SnWNbS6 (Cm), 2D form, 2 layers
functional: rVV10
E_vac − EF: 5.9 eV

K2CdAsH (P21/m), neutral H vacancy, 30-atom cell, from the pure elements
functional: MACE-MPA-0 (machine-learned potential)
formation energy: 0.6 eV

ZnHg2Cd3Te6 (Pm), neutral missing Hg atom (v(Hg)) (site 2 of 2), 24-atom cell, from the pure elements
functional: PET-OMAD-S (machine-learned potential)
formation energy: 1.8 eV

wolframite-type magnesium tungstate (P2/c)
functional: DFT-r2SCAN
atomic volume: 11 Å^3/atom
experiment: volume = 10.98 Å³/atom (diffraction)

ReMo3S7Te (Pm), neutral missing S atom (v(S)) (site 1 of 7), 24-atom cell
functional: DFT (LDA)
near-Fermi-level density of states (DOS, window half-width ≈ 0.4 eV): 0.172 states/eV per atom
total spin moment per cell: 0.000 μB
largest on-site spin moment: 0.002 μB

chalcopyrite-type zinc germanium phosphide, Nb replacing Zn (Nb(Zn)), 1 in 8
functional: DD-RSH-CAM
remark: doubtful
total spin moment per cell: 1 μB

CoHfSi (Pnma), neutral antisite Co on the Si sublattice (Co(Si)), 24-atom cell, from the pure elements
functional: r2SCAN+rVV10
remark: doubtful: it includes the strain energy of another functional's geometry
formation energy: 2.6 eV

NiBaO2 (P3_121)
functional: DFT-PBEsol
elastic stiffness c44: 40.12 GPa
highest zone-center phonon frequency of the computed cell: 550.7 cm⁻¹
largest on-site spin moment: 1.379 μB
νH: 0.353
longitudinal sound velocity vl (polycrystalline): 4.846 km s⁻¹
transverse sound velocity vt of the polycrystalline aggregate: 2.309 km s⁻¹

NiCsC2N2Br (I4/mmm)
functional: PBEsol+SOC
largest on-site spin moment: 1.442 μB
maximum absolute local orbital moment: 0.108 μB

Zn2CdRb2O4 (C2/m), neutral interstitial H (H(i)), 36-atom cell, from the pure elements
functional: DFT-r2SCAN
formation energy: 0.9 eV

Ga5MnZr (P4/mmm)
functional: BEEF-vdW
near-Fermi-level density of states (DOS, window half-width ≈ 0.4 eV): 0.501 states/eV per atom
spin polarization near EF: -26.32 %
largest on-site spin moment: 2.011 μB

InPd2Ti (P6_3/mmc), (10-10) surface plane, 11.4 Å film
functional: DFT-HSE06
remark: doubtful: it includes the strain energy of another functional's geometry
surface formation energy: 1.8 J/m^2

La2AsSe (P4/mmm), neutral As vacancy, 32-atom cell
functional: DFT-r2SCAN
remark: doubtful: the average over energy may be far from the value at the Fermi level itself, and can even change the other way
near-Fermi-level density of states (DOS, window half-width ≈ 0.4 eV): 0.481 states/eV per atom

W11NbTa4 (P-4m2), neutral missing W atom (v(W)) (site 3 of 7), 32-atom cell, from the pure elements
functional: DFT-HSE06
remark: doubtful: it includes the strain energy of another functional's geometry
formation energy: 5.5 eV

AgPt2Ge (C2/m)
functional: r2SCAN+D3(BJ)
atomic volume: 16 Å^3/atom

AuZrGe2 (C2/m), neutral antisite Au on the Ge sublattice (Au(Ge)) (next to 4 Au and 4 Zr), 32-atom cell, from the pure elements
functional: DFT-PBEsol
formation energy: 0.4 eV

InGaAl4As6 (Cm)
functional: GAM
directionally averaged hole effective mass (harmonic mean): 0.150 m_e

SnPt5Mg (P4/mmm), neutral antisite Mg on the Pt sublattice (Mg(Pt)) (12-fold site), 28-atom cell, from the pure elements
functional: DFT-r2SCAN
formation energy: -1.2 eV

AlZn4Au5 (P4/mmm), (1 1 0) surface plane, 6.7 Å film
functional: DFT-PBEsol
surface formation energy: 0.9 J/m^2

AlMo (P4/nmm), (1 0 0) surface plane, 4.8 Å film
functional: SOGGA
E_vac − EF: 4.1 eV

MnCo3 (R-3m), (0001) surface, 15.8 Å film
functional: DFT-r2SCAN
remark: doubtful: it includes the strain energy of another functional's geometry
surface formation energy: 2.1 J/m^2

PdAgCu4Sn2 (Pm), neutral Sn-on-Cu antisite (site 1 of 4), 32-atom cell, from the pure elements
functional: DFT-PBEsol
formation energy: 0.7 eV

Ir2TiCaGe (I-4m2), (1 0 0) surface plane, 6.0 Å film
functional: DFT-PBEsol
surface formation energy: 1.5 J/m^2

hafnium(IV) nitride (Hf3N4) (R-3m), (11-20) surface plane, 8.5 Å film
functional: DFT-HSE06
calculated E_gap: 1.7 eV
experiment: bulk Hf3N4 (cubic (c-Hf3N4), I-43d): band gap = 1.8 eV

SnGaBiTe (R3m), 2D form, 1 layer
functional: DFT (LDA)
remark: doubtful
valence band maximum below the vacuum level: 4.3 eV

HgCdMgS3 (Imm2), (0 1 0) surface plane, 10.3 Å film
functional: DFT-HSE06
electron affinity χ: 4.0 eV

MnFe3Ni2 (C2/m), (001) surface, 10.4 Å film
functional: DFT-PBEsol
remark: doubtful
near-Fermi-level density of states (DOS, window half-width ≈ 0.2 eV): 1.048 states/eV per atom
spin polarization near EF: -13.58 %
largest on-site spin moment: 3.440 μB

Zn4SbPN6 (Cm)
functional: WC
conduction-band effective mass: 0.20 m_e

Ag3Ca3AsSb2 (P-62m), (10-10) surface plane, 6.3 Å film
functional: PET-OMat-S (machine-learned potential)
surface formation energy: 0.7 J/m^2

Ti3Ru3IrPt2Sn3 (Imm2)
functional: DFT-r2SCAN
B0: 214 GPa

Zn5Lu6Si (Cmmm)
functional: DFT-r2SCAN
density: 9.457 g cm⁻³
average distance from each atom to its closest neighbor: 2.934 Å
unit cell dimension a: 4.871 Å
b-axis length: 14.70 Å
c-axis length: 6.890 Å
mean Lu–neighbor distance (8 nearest neighbors): 2.990 Å

ZnHgCd4S6 (P3m1), neutral missing S atom (v(S)) (site 2 of 6), 36-atom cell
functional: DFT-HSE06
calculated largest eigenvalue gap in the neighborhood of the Fermi level: 1.393 eV
calculated HOMO-LUMO gap: 1.393 eV